layered LiCoO2 (R-3m) | revPBE (remark: without LO-TO splitting) | highest phonon wavenumber at q = 0 (without LO–TO splitting) 559 1/cm; vs experiment: highest zone-centre phonon = 595 cm⁻¹ (rhombohedral layered, Raman spectroscopy)
L12 Pd₃Fe | revPBE+D3 | spin magnetic moment of Fe 3.31 μ_B | spin magnetic moment of Pd 0.35 μ_B; vs experiment: ordered moment = 2.86 μB (for Fe, ordered alloy, neutron diffraction), ordered moment = 0.42 μB (Cu3Au type, for Pd, atomically ordered, neutron diffraction)